Calculated properties

Q: What does PET-MAD-S 1.6 (machine-learned potential) give for SnGe (Imm2) (-1.2% biaxial strain in the (100) plane)?
A: The average volume per atom is 28.6 Å³/atom.

Task: estimate the PET-OMat-S (machine-learned potential) result for Na$_{3}$Pb$_{2}$ (C2/m, no. 12) (+3% shear deformation between [001] and [010]).
Answer: total energy per atom referenced to zero strain 0.648 meV/atom and σ$_{shear}$ 0.235 GPa

Task: estimate the GGA-PBEsol result for Ga$_{3}$P$_{2}$As (P3m1, no. 156).
Answer: C33 164.5 GPa, C44 44.03 GPa, VRH Poisson's ratio 0.241, calculated Vickers hardness (empirical relation) 7.519 GPa, polycrystalline P-wave velocity 5.646 km s⁻¹ and transverse elastic wave velocity in the polycrystal 3.297 km s⁻¹

Task: estimate the AM05 result for PtLiSi (F$\bar{4}$3m, no. 216) (+2% biaxial strain parallel to (001)).
Answer: computed band gap E$_{g}$ 0.00 eV

Task: estimate the LDA result for PtTe2 (P-3m1).
Answer: N(E) within ~0.2 eV of E$_{F}$ 0.428 states/eV per atom and mean carrier speed at the Fermi energy 5.528 10⁵ m/s

Task: estimate the GGA-PBE result for RuFe2Pt (P4/mmm) (remark: not the ground state; doubtful: it relaxed to a cell whose proportions differ from the given one's by over 8%).
Answer: ΔH$_{f}$ 0.08 eV/atom

Q: What does r²SCAN give for CsScHf$_{2}$O$_{6}$ (Amm2, no. 38)?
A: The hole effective mass (harmonic mean over directions) is 1.838 m_0.

Q: What does PET-OMAD-S (machine-learned potential) give for Pb4SSeTe2 (Pm) (remark: without LO-TO splitting)?
A: The ω$_{max}$(Γ) is 189 cm⁻¹.

Task: estimate the HSE06+D3(BJ) result for GaBNSb (P$\bar{6}$m2, no. 187) (at the lattice parameters of AlBNSb).
Answer: computed band gap E$_{g}$ 0.00 eV

Q: What does PBE+U give for Cs$_{3}$CrF$_{7}$ (P4/mbm, no. 127)?
A: The maximum atom-resolved spin moment is 2.000 Bohr magnetons.

Q: What does r2SCAN+rVV10 give for 1T-SnSe$_{2}$ (+2% biaxial strain parallel to (0001))?
A: The average volume per atom is 26.9 Å³/atom.
In the lab, unstrained SnSe2 (P-3m1) shows a volume of 25.73 Å³/atom (diffraction).

Task: estimate the GGA-PBE result for NaCuNb$_{2}$O$_{6}$ (R3, no. 146) (remark: doubtful).
Answer: hole effective mass (harmonic mean over directions) 3.673 m_0

Task: estimate the GGA-PBEsol result for cubic double perovskite Sr$_{2}$AlSbO$_{6}$.
Answer: hole effective mass (harmonic mean over directions) 0.909 m_0

Q: What does PET-OMat-S (machine-learned potential) give for TiSiC$_{2}$ (R3m, no. 160)?
A: The compression modulus is 172 GPa.

Q: What does GGA-PBE give for InGa$_{2}$As$_{2}$Bi (P3m1, no. 156) (at the lattice parameters of InGa$_{2}$As$_{2}$Sb)?
A: The N(E) within ~0.2 eV of E$_{F}$ is 0.170 states/eV per atom.

Q: What does HSE06@PBE give for GaAl$_{2}$P$_{3}$ (Cc, no. 9)?
A: The computed E$_{g}$^dir is 2.693 eV.

Task: estimate the PBE+D3(BJ) result for AlB$_{6}$N$_{7}$ (Fmm2, no. 42).
Answer: average volume per atom 9.4 Å³/atom

Q: What does rSCAN give for hexagonal Y$_{2}$O$_{3}$ (P$\bar{3}$m1, no. 164)?
A: The m$_{e}$* is 0.79 m_0.

Q: What does GGA-PBE give for ErMn$_{2}$In$_{2}$Al$_{8}$ (Cmcm, no. 63)?
A: The average volume per atom is 17.2 Å³/atom.

Task: estimate the GGA-PBE result for Mo$_{4}$S$_{5}$SeTe$_{2}$ (Cm, no. 8) (remark: doubtful).
Answer: hole effective mass (harmonic mean over directions) 1.432 m_0

Q: What does GGA-PBEsol give for VMo7N8 (P3m1)?
A: The N(E) within ~0.4 eV of E$_{F}$ is 0.440 states/eV per atom.

Q: What does r2SCAN+rVV10 give for Mg$_{7}$Mn (Fm$\bar{3}$m, no. 225) (at the lattice parameters of Mg$_{7}$Ti)?
A: The N(E) within ~0.2 eV of E$_{F}$ is 0.561 states/eV per atom, the spin polarisation in the vicinity of the Fermi level is -26.59 % and the maximum atom-resolved spin moment is 4.198 Bohr magnetons.

Q: What does GGA-PBEsol give for Mg$_{3}$Zn$_{3}$W$_{2}$N$_{8}$ (Pm, no. 6) ((001)-plane biaxial strain: +3%, cell clamped out of plane)?
A: The computed E$_{g}$^dir is 2.892 eV.

Task: estimate the GGA-PBEsol result for ordered Si$_{0.1}$Ge$_{0.9}$ (Imm2, no. 44) (remark: doubtful: the gap is so narrow that the bands may be inverted).
Answer: hole effective mass (harmonic mean over directions) 0.036 m_0